Computed values

We ran r²SCAN+D3(BJ) on a neutral copper self-interstitial in Cu2Al3 (P-3m1, No. 164) (45-atom simulation cell) and found that its D(E) averaged from about 0.4 eV below to about 0.4 eV above E_F is 0.216 states/eV per atom.

We ran DFT-r2SCAN on cadmium chloride (C2/m, No. 12) and found that its calculated largest energy gap near the Fermi level is 3.860 eV and its calculated energy gap between occupied and unoccupied states is 3.860 eV. Experiment gives CdCl2 (phase not stated) a band gap of 6.7 eV (35 K, approximate, onset of interband transition above exciton peak, reflectance).

We ran rev-vdW-DF2 on a sheet of Mo2S3Se (P21/m) (2 layers) and found that its calculated bandgap is 1.09 eV. In experiments on Mo2S3Se (alloy, P63/mmc), the optical gap is 1.79 eV (1 layer, photoluminescence).

We ran rev-vdW-DF2 on a sheet of 2H-WS2 (P63/mmc) (4 layers) and found that its cleaving energy is 0.38 J/m^2.

When the (010) Ga2AlPAs2 surface (Imm2, No. 44) (thickness t = 17.8 Å) is calculated with DFT-r2SCAN, the calculated bandgap is 1.19 eV.

We ran HSE06@PBE on the (11-20) surface of hexagonal La2O3 (P-3m1) (7.8 Å film) and found that its ionization potential (IP) is 5.06 eV.

When the (11-20) ordered Ga0.5Al0.5As0.5Sb0.5 surface (P3m1, No. 156) (thickness t = 4.2 Å) is calculated with DFT-PBE, the calculated E_g (direct) is 1.621 eV.

We ran GFN1-xTB (tight binding) on zinc-blende AlAs (F-43m) and found that its volume per atom is 21.7 Å³/atom. Experiment gives it a volume of 22.67 Å³/atom (diffraction).

When the (001) AgCu6 surface (C2/m, No. 12) (thickness t = 17.2 Å) is calculated with DFT-r2SCAN, the vacuum work function is 4.32 eV.

When tin incorporated on the scandium sublattice in ScIn3O6 (R3, No. 146) (1-in-4 replacement) is calculated with MACE-MPA-0 (machine-learned potential), the substitutional energy is 4.70 eV.

When HgSnNP (P3m1, No. 156) is calculated with PET-MAD-S 1.6 (machine-learned potential), the formation energy per atom is 0.45 eV atom⁻¹.

We ran DFT-PBE on bismuth incorporated on the germanium sublattice (next to 3 S) in Ge3SSeTe (P3m1, No. 156) (1-in-12 replacement) and found that its calculated largest energy gap near the Fermi level is 0.277 eV and its calculated energy gap between occupied and unoccupied states is 0.000 eV.

We ran r²SCAN0 on antimony incorporated on the silicon sublattice (site 3 of 3) in silica (C2, No. 5) (1-in-8 replacement) (remark: doubtful) and found that its calculated largest energy gap near the Fermi level is 3.173 eV. Experimentally, undoped SiO2 (quartz, P3121) has a band gap of 9.0 eV (approximate).

We ran vdW-DF on a (0001) surface slab of ruthenium (roughly 8 Å in thickness, outermost Ru sites occupied by Fe) and found that its vacuum work function is 4.23 eV.

When ordered InSe0.5S0.5 (P63mc, No. 186) is calculated with optB88-vdW, the conduction-band effective mass is 0.10 m_0.

We ran PET-OMat-S (machine-learned potential) on the (100) ordered Zr0.5Ti0.5Si surface (Pmn21, No. 31) (thickness t = 5.6 Å) and found that its surface formation energy is 1.78 J/m^2.